Task: estimate the HSE06 hybrid DFT result for cubic AlCrNiTi [No. 216] (-2.4% uniaxial strain along [001]).
Answer: magnetic moment 1.25 μB/atom

Measurements on HfSe2 (CdI2-type layered hexagonal, P-3m1) find a band gap of 1.22 eV (single crystal, 300 K, optical absorption).
Q: What does HSE06 hybrid DFT give for orthorhombic HfSe2 [No. 61]?
A: The theoretical band gap is 1.53 eV.